First-principles data

HSEsol gives L12 PtNi<sub>3</sub> (collinear AFM, moments changing sign from one (111) plane to the next) a density of states within about 0.4 eV of the Fermi energy of 0.452 states/eV per atom and a maximum local spin moment of 1.023 μ_B. GGA-PBEsol gives LaRuC<sub>2</sub> in P4<sub>1</sub>, No. 76 a density of states within about 0.4 eV of the Fermi energy of 0.530 states/eV per atom. GGA-PBEsol gives Ni<sub>2</sub>BC in Pm, No. 6 a density of states within about 0.4 eV of the Fermi energy of 0.494 states/eV per atom. vdW-DF-cx gives Ba<sub>3</sub>La<sub>6</sub>CoIr<sub>2</sub> in P-31m, No. 162 a density of states within about 0.4 eV of the Fermi energy of 1.005 states/eV per atom. r2SCAN+D3(BJ)+SOC gives WVS3Se in P3m1, no. 156 a density of states within about 0.4 eV of the Fermi energy of 0.190 states/eV per atom, a maximum local spin moment of 1.013 μ_B and a maximum absolute local orbital moment of 0.007 μ_B. SCAN gives W<sub>2</sub>Mo<sub>2</sub>P<sub>5</sub>As<sub>3</sub> in Cm, No. 8 a density of states within about 0.4 eV of the Fermi energy of 0.190 states/eV per atom. LDA predicts that VSnPt<sub>2</sub>S<sub>8</sub> in P3m1, No. 156 has a density of states within about 0.4 eV of the Fermi energy of 0.287 states/eV per atom, a near-E<sub>F</sub> spin polarization of 60.31 % and a maximum local spin moment of 1.229 μ_B. vdW-DF2 gives WCo2Pt in I4/mmm (at 5 GPa) a density of states within about 0.4 eV of the Fermi energy of 1.011 states/eV per atom and a maximum local spin moment of 0.696 μ_B. HSE gives Ti<sub>3</sub>NbMn<sub>4</sub> in Fmmm, No. 69 a density of states within about 0.4 eV of the Fermi energy of 0.910 states/eV per atom. HISS gives Ru<sub>4</sub>Rh<sub>2</sub>NiAl<sub>7</sub> in C2/m, No. 12 (P = 9 GPa) a density of states within about 0.4 eV of the Fermi energy of 0.177 states/eV per atom. LDA gives Ti<sub>2</sub>Ru<sub>4</sub>Ni<sub>2</sub>Al<sub>3</sub>Si in I4mm, No. 107 (-3% (001) biaxial strain, out-of-plane dimension fixed) a density of states within about 0.4 eV of the Fermi energy of 0.423 states/eV per atom. BLYP gives Ba<sub>2</sub>Ir<sub>3</sub>Pt in C2/m, No. 12 a density of states within about 0.4 eV of the Fermi energy of 0.926 states/eV per atom. r²SCAN gives Pd3Pt2Ni3 in R3m (no spin) a density of states within about 0.4 eV of the Fermi energy of 1.794 states/eV per atom and a ΔE relative to the ferromagnetic (FM) start of 288.9 meV per Ni atom. HISS gives Y<sub>2</sub>LuZn<sub>6</sub>Al<sub>6</sub> in Fmmm, No. 69 a density of states within about 0.4 eV of the Fermi energy of 0.202 states/eV per atom. Experiment gives unstrained UAs2 (P4/nmm) an ordered moment of 1.61 μB (for U). GGA-PBEsol predicts that UAs<sub>2</sub> in Pnma, No. 62 (+3.6% (100) biaxial strain, out-of-plane dimension fixed) has a density of states within about 0.4 eV of the Fermi energy of 1.993 states/eV per atom, a near-E<sub>F</sub> spin polarization of 84.15 %, a maximum local spin moment of 1.812 μ_B, a strain energy of 34.76 meV atom⁻¹ and a mean in-plane stress (negative in compression) of 6.796 GPa. r²SCAN predicts that ordered NiS<sub>0.5</sub>Se<sub>0.5</sub> in P4<sub>2</sub>/mcm, No. 132 has a density of states within about 0.4 eV of the Fermi energy of 0.649 states/eV per atom and an energy difference ΔE with respect to the P-4m2 ordered configuration of -4.860 meV atom⁻¹. r²SCAN gives PbSn<sub>4</sub>HgSe<sub>6</sub> in P2/m, No. 10 a density of states within about 0.4 eV of the Fermi energy of 0.223 states/eV per atom. r²SCAN gives Pd<sub>8</sub>Sn<sub>2</sub>Bi in C2/m, No. 12 (+1.6% [100] uniaxial strain, lateral dimensions fixed) a density of states within about 0.4 eV of the Fermi energy of 0.424 states/eV per atom, a strain energy of 1.987 meV atom⁻¹ and a σ (uniaxial, tension positive) of 2.333 GPa. LAK predicts that Ta8Nb2Pt in C2/m has a density of states within about 0.4 eV of the Fermi energy of 0.851 states/eV per atom. HISS gives Fe<sub>5</sub>Co<sub>6</sub>In in Immm, No. 71 a density of states within about 0.4 eV of the Fermi energy of 0.163 states/eV per atom, a near-E<sub>F</sub> spin polarization of 31.49 % and a maximum local spin moment of 3.334 μ_B. GGA-PBEsol gives Mn<sub>2</sub>Co<sub>21</sub>B<sub>6</sub> in Fm-3m, No. 225 a density of states within about 0.4 eV of the Fermi energy of 1.226 states/eV per atom, a near-E<sub>F</sub> spin polarization of -19.63 % and a maximum local spin moment of 2.333 μ_B. HSE gives Pt2NiZn in I4/mmm (no spin) a density of states within about 0.4 eV of the Fermi energy of 0.821 states/eV per atom. vdW-DF-cx gives SiSbTe3 in Cm (Cm order with 33% unlike pairs) a density of states within about 0.4 eV of the Fermi energy of 0.413 states/eV per atom. HSE predicts that CdCu<sub>7</sub>S<sub>5</sub>Se<sub>3</sub> in P3m1, No. 156 has a density of states within about 0.4 eV of the Fermi energy of 0.564 states/eV per atom.